{"compound": "cubic TiPbO3", "space_group": "Pm-3m, #221", "system": "relaxed from Pmmm", "method": "revPBE", "volume [Å³/atom]": 12.7, "expt.": "TiPbO3 (P4mm): volume = 12.67 Å³/atom (158 K, diffraction)"}
{"compound": "SiGe", "space_group": "Pmna", "method": "Tersoff (force field)", "volume [Å³/atom]": 21.3}
{"compound": "ScPb2SbO6", "space_group": "P4/mmm", "system": "-2% uniaxial strain along [110]", "method": "DFT-PBEsol", "hole mass (harmonic mean over directions) [m_e]": 0.526, "energy relative to the unstrained cell [meV/atom]": 4.558, "uniaxial stress, positive in tension [GPa]": -5.385}
{"compound": "orthorhombic Ni2K2RbO4", "space_group": "Cmcm, #63", "method": "PBE+U", "lattice constant a [Å]": 6.193, "lattice constant b [Å]": 9.222, "lattice constant c [Å]": 10.71}